Simulation summary

HSE run on TiTaFePt (space group #216) (remark: doubtful) finished: net spin moment = 0.28 μB/atom
GGA-PBEsol run on UGa (space group #65), initial space group Cmcm (remark: doubtful) finished: net spin moment = 0.32 μB/atom
OFR2 run on LaFe4Al8 (space group I4/mmm), spins ferromagnetic finished: net spin moment = 0.48 μB/atom
GGA-PBEsol run on Ba2MnZn2As2O2 (space group #139), ferromagnetic (001) planes stacked antiferromagnetically finished: net spin moment = 0.00 μB/atom
GGA-PBEsol run on MnCo3 (space group #194) finished: net spin moment = 0.49 μB/atom; vs experimental value: Co0.75Mn0.25 (alloy, Fm-3m): saturation moment per atom 0.5 μB (magnetisation)
HISS run on W2VO6 (space group #136) finished: net spin moment = 0.33 μB/atom
r²SCAN run on Mn3Pd (space group #115) finished: net spin moment = 0.00 μB/atom
r²SCAN run on Mn3Fe3PtCo (space group #99), (001) in-plane biaxial strain of -0.75% finished: net spin moment = 2.42 μB/atom
BEEF-vdW run on Mg4CuO5 (space group #87) finished: net spin moment = 0.07 μB/atom
HSE run on SrRuTeO6 (space group #149), (0001) in-plane biaxial strain of -0.75% finished: net spin moment = 0.22 μB/atom
LDA run on Co2Ag3Cu2 (space group C2/m) finished: net spin moment = 0.45 μB/atom
EV93 run on FeRh2Ge (space group #225) finished: net spin moment = 0.90 μB/atom; vs experimental value: FeRh2Ge (phase not stated): saturation moment per atom 0.547 μB (77 K, in 3 kOe)
r²SCAN run on Fe2CoGe (space group F-43m) finished: net spin moment = 1.45 μB/atom; vs experimental value: saturation moment per atom 1.35 μB (polycrystal, 5 K, SQUID magnetometry at 5 T)
GGA-PBEsol run on Sc5CoGa4 (space group P4/mmm) finished: net spin moment = 0.06 μB/atom
LDA run on Mn2NiZnC (space group #123), magnetic ordering: UUD finished: net spin moment = 0.25 μB/atom
r²SCAN run on NiPd2Fe (space group P4/mmm) finished: net spin moment = 1.21 μB/atom
r²SCAN run on Co3Ag2Cu2 (space group I4mm) finished: net spin moment = 0.78 μB/atom
GGA-PBEsol run on Y2Co5P2 (space group #123) finished: net spin moment = 0.06 μB/atom
r²SCAN+rVV10 run on MnPtSe3S (space group #6), magnetic ordering: UUD finished: net spin moment = 0.17 μB/atom
r²SCAN run on Ti5Cu4Al (space group #123), cell parameters taken from Ti5Ru4Al finished: net spin moment = 0.41 μB/atom
LDA run on Rb2MnH4 (space group #139) (remark: not the ground state) finished: net spin moment = 0.55 μB/atom
r²SCAN run on RhNi6Ag (space group #123) finished: net spin moment = 0.66 μB/atom
vdW-DF2 run on VMn2Si (space group #123), under biaxial strain of +3% in the (001) plane, other dimensions fixed finished: net spin moment = 0.24 μB/atom
PBEsol+SOC run on NiAg2CuO4 (space group #10) finished: net spin moment = 0.21 μB/atom
HSE run on Rh2CoPtAl4 (space group R-3m) finished: net spin moment = 0.23 μB/atom
HSE03 run on AcMnTeO6 (space group #149) finished: net spin moment = 0.44 μB/atom
TPSSh run on RbCrI3 (space group #12), ferromagnetic (001) planes stacked antiferromagnetically finished: net spin moment = 0.00 μB/atom
HSE run on Sr3Ru2O7 (space group I4/mmm) finished: net spin moment = 0.33 μB/atom
HSE run on MnFe2CoNi (space group #42) finished: net spin moment = 2.35 μB/atom
r²SCAN run on MgFeSn (space group #129), +−+− spin arrangement finished: net spin moment = 0.00 μB/atom
r²SCAN run on MnPd2Al4 (space group R-3m), spins alternating (10-10) planes finished: net spin moment = 0.00 μB/atom
OFR2 run on Pb2FeTaO6 (lead iron tantalate) (space group #123), under biaxial strain of -3.6% in the (110) plane, other dimensions fixed (remark: not the ground state) finished: net spin moment = 0.27 μB/atom